DFT results

| Compound | Symmetry | Case | Functional | Remark | Result | measured |
|---|---|---|---|---|---|---|
| Sn$_{2}$V$_{4}$C$_{3}$Ge$_{3}$ | P3m1 | - | DFT (PBEsol) | doubtful: it includes the strain energy of another functional's geometry | E$_{form}$ 0.57 eV atom⁻¹ | - |
| TiMo | Cmmm | - | DFT (PBEsol) | - | near-Fermi-level density of states (DOS, window half-width ≈ 0.2 eV) 1.218 states/eV per atom; Fermi velocity averaged over the Fermi surface 4.382 10⁵ m/s | - |
| PtSnV$_{2}$Se$_{8}$ | P3m1 | under biaxial strain of +2% in the (0001) plane, other dimensions fixed | rev-vdW-DF2 | - | magnetic moment per atom 0.19 μB per atom | - |
| Sr$_{2}$RuNbO$_{6}$ | I4/m | (001) biaxial strain, ε = -4.5% | DFT (PBE) | - | magnetic moment per atom 0.10 μB per atom | - |
| LaCuAl$_{3}$ | I4mm | keeping the LaAuAl$_{3}$ lattice | RPBE | - | near-Fermi-level density of states (DOS, window half-width ≈ 0.2 eV) 0.302 states/eV per atom | - |
| Ga3AlP4 | Amm2 | - | PET-OMAD-S (machine-learned potential) | - | cell volume per atom 20.2 Å³ per atom | - |
| In$_{2}$GaPAs$_{2}$ | Cm | (001) biaxial strain, ε = -2% | SevenNet-l3i5 (machine-learned potential) | - | cell volume per atom 25.9 Å³ per atom | - |
| La$_{4}$Mn$_{3}$FeSi$_{4}$ | Pmm2 | (001) biaxial strain, ε = -1.5% | DFT (PBEsol) | - | cell volume per atom 19.5 Å³ per atom | - |
| MgSnN$_{2}$ | R3m | - | PET-OMAD-S+D3(BJ) (machine-learned potential) | without LO-TO splitting | highest Γ-point phonon frequency 673 cm-1 | - |
| MnVO$_{3}$ | R$\bar{3}$ | - | hybrid DFT (HSE06) | - | magnetic moment per atom 0.80 μB per atom | - |
| Nb$_{2}$O$_{5}$ | P2$_{1}$/m | uniaxial strain ∥ [100]: +1.2% | GLLB-SC | - | computed direct band gap 5.040 eV | unstrained Nb2O5 (orthorhombic, Pbam): band gap 3.5 eV |
| CoNiSi$_{4}$ | R$\bar{3}$m | (0001) biaxial strain, ε = -1% | PET-OMat-S (machine-learned potential) | - | cell volume per atom 12.8 Å³ per atom | - |
| beta-SiC | - | - | r²SCAN+rVV10 | doubtful: it includes the strain energy of another functional's geometry | relative total energy (P3m1 phase taken as zero) -0.21 meV per atom | - |
| CaAl$_{2}$Ge$_{2}$ | P$\bar{3}$m1 | uniaxial strain ∥ [0001]: +1.6% | DFT (LDA) | - | cell volume per atom 20.7 Å³ per atom | unstrained CaAl2Ge2 (P-3m1): volume 21.68 Å³/atom (293 K, diffraction) |
| CaSrSn$_{2}$O$_{6}$ | P4/mmm | - | DFT (LDA) | - | computed bandgap energy 1.87 eV | - |
| Cd$_{5}$S$_{3}$Se$_{2}$ | R3m | under biaxial strain of -1.5% in the (11$\bar{2}$0) plane, other dimensions fixed | DFT (PBEsol) | - | harmonic average of the effective mass of holes over crystal directions 0.235 m_e; mean biaxial stress (tension positive) -2.009 GPa | - |
| GeSb2Se4 | I-4m2 | at 1.5 GPa | DFT (PBEsol) | - | cell volume per atom 24.8 Å³ per atom | - |
| tetragonal perovskite KNbO$_{3}$ | - | uniaxial strain ∥ [110]: -0.75% | hybrid DFT (HSE06) | - | computed bandgap energy 2.92 eV | - |
| LiSr2CoN2 | P42/mnm | spins ferromagnetic | DFT (PBE) | - | lattice parameter a 5.399 angstrom; unit-cell edge length c 7.375 angstrom; mass density 4.158 g/cm^3; mean nearest-neighbor separation 2.121 angstrom | LiSr2CoN2 (P42/mnm): a = 5.424, c = 7.307 Å (single crystal, 293 K, single-crystal X-ray diffraction) |
| Cd$_{2}$SeTe | C2 | - | PET-OMAD-S (machine-learned potential) | - | E$_{form}$ -0.46 eV atom⁻¹ | - |
| Cs$_{2}$CuF$_{6}$ | Fm$\bar{3}$m | (001) biaxial strain, ε = -3% | rSCAN | - | largest local spin magnetic moment μ$_{spin}$ 0.521 μ_B | - |
| GeSiO$_{4}$ | F$\bar{4}$3m | - | DFT (PBEsol) | doubtful | harmonic average of the effective mass of holes over crystal directions 1.691 m_e | - |
| Bi2CoAlO6 | Pmm2 | -2.4% biaxial strain in the (001) plane | rev-vdW-DF2 | not the ground state | lattice parameter a 3.593 angstrom; length of lattice vector b 7.204 angstrom; unit-cell edge length c 4.810 angstrom; mass density 8.001 g/cm^3; mean nearest-neighbor separation 1.921 angstrom; shortest Bi–X distance (X in the first shell) 2.266 angstrom | - |
| In$_{3}$AlN$_{2}$P$_{2}$ | Cmm2 | - | DFT (PBE) | doubtful | near-Fermi-level density of states (DOS, window half-width ≈ 0.2 eV) 0.068 states/eV per atom | - |
| LiPt$_{2}$In$_{3}$ | R3m | - | WC | - | E$_{form}$ -0.42 eV atom⁻¹ | - |
| WMoN$_{2}$ | P$\bar{3}$m1 | uniaxial strain ∥ [0001]: +1.5% | DFT (PBE) | - | avg. transverse strain ε$_{T}$ -0.368 % | - |
| CdZrN$_{2}$ | R$\bar{3}$m | - | HSE06@PBE | - | computed bandgap energy 2.72 eV | - |
| MgZn$_{3}$O$_{4}$ | Amm2 | uniaxial strain ∥ [010]: -2% | DFT (PBE) | without LO-TO splitting | highest Γ-point phonon frequency 561 cm-1 | - |
| Sr$_{3}$Ti$_{2}$SnO$_{9}$ | P4/mmm | - | PBE0 | - | computed bandgap energy 3.95 eV | - |
| PtNi$_{5}$Si$_{3}$ | Amm2 | - | DFT (PBE) | - | near-Fermi-level density of states (DOS, window half-width ≈ 0.2 eV) 0.254 states/eV per atom | - |
| B1 NaBr | - | - | DFT (r2SCAN) | - | m.p. 978.6 K | melting point 747 °C (NaCl type) |
| FePtPd$_{2}$ | Fm$\bar{3}$m | 8 GPa | DFT (PBE) | - | near-Fermi-level density of states (DOS, window half-width ≈ 0.2 eV) 0.753 states/eV per atom; Fermi velocity averaged over the Fermi surface 3.130 10⁵ m/s; spin polarization ratio near the Fermi energy -22.59 %; largest local spin magnetic moment μ$_{spin}$ 3.308 μ_B | - |